Calculated properties

crystal & symmetry & experiment & functional & remark & result \\
\hline
Li$_2$Mn$_2$GeAs & #99 & - & r2SCAN & - & maximum local magnetic moment 3.65 μ_B; magnetization 0.00 T; unsigned degree of spin polarisation at E$_F$ 0.00 %; magnetic energy difference ΔE = E$_{other}$ − E$_{FM}$ (lowest-energy other order) -248 meV per magnetic atom \\
InV$_7$O$_{18}$ & #5 & - & r2SCAN+U & the magnetic order is undecided & maximum local magnetic moment 1.41 μ_B; magnetization 0.04 T; magnetic energy difference ΔE = E$_{other}$ − E$_{FM}$ (lowest-energy other order) 0.0 meV per magnetic atom \\
Ni$_7$Be & #225 & - & r2SCAN & - & maximum local magnetic moment 0.78 μ_B; magnetization 0.60 T; unsigned degree of spin polarisation at E$_F$ 63 %; magnetic energy difference ΔE = E$_{other}$ − E$_{FM}$ (lowest-energy other order) 66 meV per magnetic atom \\
Os$_3$O$_8$ & #65 & - & r2SCAN & the magnetic order is undecided & maximum local magnetic moment 0.23 μ_B; magnetization 0.00 T; unsigned degree of spin polarisation at E$_F$ 0.00 %; magnetic energy difference ΔE = E$_{other}$ − E$_{FM}$ (lowest-energy other order) -3 meV per magnetic atom \\
ilmenite-type ZnMnO$_3$ & - & - & r2SCAN+U & - & maximum local magnetic moment 2.65 μ_B; magnetization 0.72 T; magnetic energy difference ΔE = E$_{other}$ − E$_{FM}$ (lowest-energy other order) 5 meV per magnetic atom \\
TlCuZn$_2$O$_4$ & #121 & - & r2SCAN & - & maximum local magnetic moment 0.22 μ_B; magnetization 0.00 T; unsigned degree of spin polarisation at E$_F$ 0.00 %; magnetic energy difference ΔE = E$_{other}$ − E$_{FM}$ (lowest-energy other order) -12.5 meV per magnetic atom \\
CaV$_2$O$_4$ & #70 & CaV2O4 (antiferromagnetic low-temperature phase, P21/c): ordered moment = 1.06 μB (for V, neutron powder diffraction) & r2SCAN+U & - & maximum local magnetic moment 1.55 μ_B; magnetization 0.00 T; magnetic energy difference ΔE = E$_{other}$ − E$_{FM}$ (lowest-energy other order) -2 meV per magnetic atom \\
Bi$_2$MnTiO$_6$ & #1 & - & r2SCAN+U & - & maximum local magnetic moment 4.00 μ_B; magnetization 0.00 T; magnetic energy difference ΔE = E$_{other}$ − E$_{FM}$ (lowest-energy other order) -2.1 meV per magnetic atom \\
CsNiO$_2$ & #177 & - & r2SCAN+U & - & maximum local magnetic moment 0.82 μ_B; magnetization 0.00 T; magnetic energy difference ΔE = E$_{other}$ − E$_{FM}$ (lowest-energy other order) -4.1 meV per magnetic atom \\
Ni$_2$MnO$_4$ & #65 & - & r2SCAN+U & - & maximum local magnetic moment 2.67 μ_B; magnetization 0.49 T; magnetic energy difference ΔE = E$_{other}$ − E$_{FM}$ (lowest-energy other order) -73 meV per magnetic atom \\
Co$_5$Ni$_7$ & #65 & - & r2SCAN & - & maximum local magnetic moment 2.03 μ_B; magnetization 1.31 T; unsigned degree of spin polarisation at E$_F$ 67 %; magnetic energy difference ΔE = E$_{other}$ − E$_{FM}$ (lowest-energy other order) 73 meV per magnetic atom \\
Ca2FeNbO6 & R3 & - & r2SCAN+U & - & maximum local magnetic moment 3.97 μ_B; magnetization 0.00 T; magnetic energy difference ΔE = E$_{other}$ − E$_{FM}$ (lowest-energy other order) -19 meV per magnetic atom \\
Sc$_2$CoRh & #123 & - & r2SCAN & - & maximum local magnetic moment 1.29 μ_B; magnetization 0.00 T; unsigned degree of spin polarisation at E$_F$ 0.00 %; magnetic energy difference ΔE = E$_{other}$ − E$_{FM}$ (lowest-energy other order) -42.8 meV per magnetic atom \\
K$_3$CoO$_4$ & #121 & - & r2SCAN+U & - & maximum local magnetic moment 2.36 μ_B; magnetization 0.00 T; magnetic energy difference ΔE = E$_{other}$ − E$_{FM}$ (lowest-energy other order) -2 meV per magnetic atom \\
Ba5CaP3 & P31m & - & r2SCAN & - & maximum local magnetic moment 0.03 μ_B; magnetization 0.00 T; unsigned degree of spin polarisation at E$_F$ 0.00 % \\
Tl$_2$NiMnO$_6$ & #73 & - & r2SCAN+U & - & maximum local magnetic moment 2.78 μ_B; magnetization 0.00 T; magnetic energy difference ΔE = E$_{other}$ − E$_{FM}$ (lowest-energy other order) -12 meV per magnetic atom \\
HfVO$_3$ & #161 & - & r2SCAN+U & - & maximum local magnetic moment 2.16 μ_B; magnetization 0.00 T; magnetic energy difference ΔE = E$_{other}$ − E$_{FM}$ (lowest-energy other order) -37 meV per magnetic atom \\
SrGd$_2$ThAs$_4$ & #13 & - & r2SCAN & the magnetic order is undecided & maximum local magnetic moment 7.04 μ_B; magnetization 0.00 T; magnetic energy difference ΔE = E$_{other}$ − E$_{FM}$ (lowest-energy other order) -3 meV per magnetic atom \\
Gd$_2$Sn$_2$O$_7$ & #227 & ordered moment = 6 μB (pyrochlore, for Gd, 0.1 K, powder neutron diffraction) & r2SCAN & - & maximum local magnetic moment 6.85 μ_B; magnetization 0.00 T; magnetic energy difference ΔE = E$_{other}$ − E$_{FM}$ (lowest-energy other order) -3 meV per magnetic atom \\
Bi2NiMnO6 & C2/c & Bi2NiMnO6 (C2): saturation moment per atom = 0.4 μB (bulk) & r2SCAN+U & - & maximum local magnetic moment 2.73 μ_B; magnetization 0.50 T; magnetic energy difference ΔE = E$_{other}$ − E$_{FM}$ (lowest-energy other order) 13 meV per magnetic atom \\
Heusler Co$_2$MnGa & - & ordered moment = 3 μB (L21, for Mn), saturation moment per atom = 1.01 μB (L21, spontaneous magnetisation at 4.2 or 5 K) & r2SCAN & - & maximum local magnetic moment 2.95 μ_B; magnetization 1.12 T; unsigned degree of spin polarisation at E$_F$ 20 %; magnetic energy difference ΔE = E$_{other}$ − E$_{FM}$ (lowest-energy other order) 25 meV per magnetic atom \\
Sr2LaGaV2O9 & C2 & - & r2SCANh & the magnetic order is undecided & maximum local magnetic moment 0.76 μ_B; magnetization 0.14 T; magnetic energy difference ΔE = E$_{other}$ − E$_{FM}$ (lowest-energy other order) 0.0 meV per magnetic atom \\
LiPdCrO$_4$ & #91 & - & r2SCAN+U & - & maximum local magnetic moment 2.39 μ_B; magnetization 0.00 T; magnetic energy difference ΔE = E$_{other}$ − E$_{FM}$ (lowest-energy other order) -18 meV per magnetic atom \\
Sc$_3$ZnC & #221 & - & r2SCAN & - & maximum local magnetic moment 0.15 μ_B; magnetization 0.11 T; unsigned degree of spin polarisation at E$_F$ 52 %; magnetic energy difference ΔE = E$_{other}$ − E$_{FM}$ (lowest-energy other order) 12 meV per magnetic atom \\
Hf$_4$V$_3$C$_3$Cl$_7$F & #156 & - & r2SCAN & - & maximum local magnetic moment 2.37 μ_B; magnetization 0.00 T; unsigned degree of spin polarisation at E$_F$ 0.00 %; magnetic energy difference ΔE = E$_{other}$ − E$_{FM}$ (lowest-energy other order) -144 meV per magnetic atom \\
PbLuMn$_2$Te$_8$ & #99 & - & r2SCAN+rVV10 & - & maximum local magnetic moment 4.17 μ_B; magnetization 0.00 T; unsigned degree of spin polarisation at E$_F$ 0.00 %; magnetic energy difference ΔE = E$_{other}$ − E$_{FM}$ (lowest-energy other order) -389 meV per magnetic atom \\
GdCr2SbO6 & Pc & - & r2SCAN & - & maximum local magnetic moment 6.87 μ_B; magnetization 0.72 T; magnetic energy difference ΔE = E$_{other}$ − E$_{FM}$ (lowest-energy other order) -33 meV per magnetic atom \\
Cs$_4$VSe$_4$ & #142 & - & r2SCAN & the magnetic order is undecided & maximum local magnetic moment 0.99 μ_B; magnetization 0.03 T; magnetic energy difference ΔE = E$_{other}$ − E$_{FM}$ (lowest-energy other order) 1 meV per magnetic atom \\
LiMnF$_3$ & #161 & - & r2SCAN+U & - & maximum local magnetic moment 4.23 μ_B; magnetization 0.00 T; magnetic energy difference ΔE = E$_{other}$ − E$_{FM}$ (lowest-energy other order) -15 meV per magnetic atom \\
La4Ni3O8 & I4/mmm & - & r2SCAN+U & - & maximum local magnetic moment 1.39 μ_B; magnetization 0.00 T; magnetic energy difference ΔE = E$_{other}$ − E$_{FM}$ (lowest-energy other order) -64 meV per magnetic atom \\
MgMnGe2O6 & R3 & - & r2SCAN+U & - & maximum local magnetic moment 4.14 μ_B; magnetization 0.00 T; magnetic energy difference ΔE = E$_{other}$ − E$_{FM}$ (lowest-energy other order) -7.7 meV per magnetic atom \\
FeCo2Ni & P4/mmm & - & r2SCAN & - & maximum local magnetic moment 2.98 μ_B; magnetization 1.88 T; unsigned degree of spin polarisation at E$_F$ 64 %; magnetic energy difference ΔE = E$_{other}$ − E$_{FM}$ (lowest-energy other order) 163 meV per magnetic atom \\